ordered HfS0.25Se1.5Te0.25 in Pm, #6, neutral native Te interstitial (Te(i)), 24-atom supercell, elemental reference states
functional: PET-OMat-S+D3(BJ) (machine-learned potential)
defect formation enthalpy ΔH_f: 2.66 eV

1T-TaS2, two-dimensional (2D) nanosheet, 1L
functional: PBE+D3(BJ)
work function Φ: 5.02 eV
measured: TaS2 (P-3m1): work function 5.2 eV

Ba3SrNb2O9 in P-3m1, #164
functional: MACE-MPA-0+D3(BJ) (machine-learned potential)
mean atomic volume: 16.0 A^3/atom
measured: Ba3SrNb2O9 (P63/mmc): volume 16.33 Å³/atom (diffraction)

(100)-oriented Ga2AlAs3 surface in Imm2, #44, 8.1 Å thick film
functional: PBE
surface energy per unit area: 0.61 J/m^2